Computed values

Li2Cu2NCl (space group Immm), +1.5% biaxial (010) strain at constant perpendicular cell length
functional: PBE0
calculated band gap: 3.47 eV

TlBiS2 (space group R-3m), pressure: 1 GPa
functional: mBJ
calculated band gap: 0.99 eV
measured: TlBiS2 (R-3m) at ambient pressure: band gap 0.4 eV

Ba2RuSnO6 (space group P4/mmm), uniaxially strained by +1% along [100]
functional: revTPSS
calculated band gap: 0.00 eV

Sr3MgNb2O9 (space group P-3m1), uniaxially strained by +1% along [11-20]
functional: DFT-HSE06
calculated band gap: 4.16 eV

InGa4AlN6 (space group Cm)
functional: MS2
calculated band gap: 1.67 eV

HfSn3O8 (space group Cmmm), pressure: 1.5 GPa
functional: DFT-HSE06
calculated band gap: 2.43 eV

ordered Sr0.5Ca0.5PbO3 (space group P4/mmm), in the SrCaHf2O6 lattice
functional: DFT-PBEsol
calculated band gap: 0.00 eV

SrSnO3 (space group P6_3/mmc)
functional: PBE+D3(BJ)
calculated band gap: 2.03 eV
measured: SrSnO3 (Pnma): band gap 4.0 eV (approximate value)

ordered Hf0.25Zr0.5Ti0.25Si (space group Pm), (001)-plane biaxial strain: -1%
functional: DFT-r2SCAN
calculated band gap: 0.00 eV

LiNa2CuSe2 (space group P-6m2)
functional: DFT-r2SCAN
calculated band gap: 0.75 eV

Hg3SeTe2 (space group P3m1), uniaxially strained by -3.6% along [0001]
functional: DFT-HSE06
calculated band gap: 0.16 eV

ZrSnS4 (space group P2/m), pressure: 0.5 GPa
functional: DFT-HSE06
calculated band gap: 0.41 eV

Hf2TiSiO8 (space group Cmm2)
functional: DFT (LDA)
calculated band gap: 2.02 eV

ordered In0.75Al0.25P (space group R3m), +2% biaxial (0001) strain at constant perpendicular cell length
functional: DFT-PBEsol
calculated band gap: 0.81 eV
measured: In0.75Al0.25P (alloy, P63mc): band gap 2.05 eV (nanostructure, 300 K, cathodoluminescence)

InAl3Sb4 (space group Amm2)
functional: HSE06@PBE
calculated band gap: 1.34 eV

ordered Na0.8Li0.2Br (space group I4/mmm)
functional: RPBE+D3
calculated band gap: 4.35 eV